InBiBr₄ in I4₁/a by optB86b-vdW => average volume per atom 36.1 Å³/atom
CdNa₂S₂ in Ibam by r²SCAN => average volume per atom 23.6 Å³/atom
BiAg₃I₆ in C2 by r2SCAN+rVV10 => average volume per atom 35.6 Å³/atom
MgGd₂Si₂ in P4/mbm by r²SCAN => average volume per atom 22.3 Å³/atom
wolframite TaInO₄ in P2/c by HSE => average volume per atom 12.1 Å³/atom; vs measured: volume 11.98 Å³/atom (diffraction)
TlSbF6 in C2 by r²SCAN => average volume per atom 20.3 Å³/atom
GdSr₂KS₄ in I4/mmm by r²SCAN => average volume per atom 26.7 Å³/atom
YAg2BiSe4 in Cmm2 by r2SCAN+rVV10 => average volume per atom 25.0 Å³/atom
Au₃KS₂ in R-3m by r2SCAN+rVV10 => average volume per atom 29.5 Å³/atom
NbI2Br2 in Cm by r2SCAN+rVV10 => average volume per atom 32.8 Å³/atom
TaTiU₂N₆ in C2/m by r²SCAN => average volume per atom 11.6 Å³/atom
Sn₂TeS₆ in C2/m, spin polarization neglected by GGA-PBE => average volume per atom 28.2 Å³/atom